{"formula": "CoNiSi4", "sg": "R-3m", "xc": "PBE", "mean atomic volume [Å^3/atom]": 13.0}
{"formula": "wurtzite gallium monoarsenide", "xc": "r2SCAN", "mean atomic volume [Å^3/atom]": 22.9, "measured": "GaAs (F-43m): volume = 22.59 Å³/atom (diffraction)"}
{"formula": "RhNi3Al4", "sg": "P4/mmm", "xc": "PBEsol", "mean atomic volume [Å^3/atom]": 12.1}
{"formula": "FeNi7", "sg": "Cmmm", "xc": "EAM (force field)", "mean atomic volume [Å^3/atom]": 11.0}
{"formula": "Cs4CdPb3Br12", "sg": "Im-3m", "xc": "MACE-MPA-0 (machine-learned potential)", "mean atomic volume [Å^3/atom]": 41.6}
{"formula": "Sr2ZrTiO6", "sg": "Amm2", "xc": "MACE-MPA-0 (machine-learned potential)", "mean atomic volume [Å^3/atom]": 13.8}
{"formula": "Ti2WVSi4", "sg": "Pmmm", "xc": "revTPSS", "mean atomic volume [Å^3/atom]": 13.8}
{"formula": "dilithium sulfate", "sg": "Fddd", "xc": "r2SCAN", "mean atomic volume [Å^3/atom]": 10.0, "measured": "Li2SO4 (P21/c): volume = 11.70 Å³/atom (diffraction)"}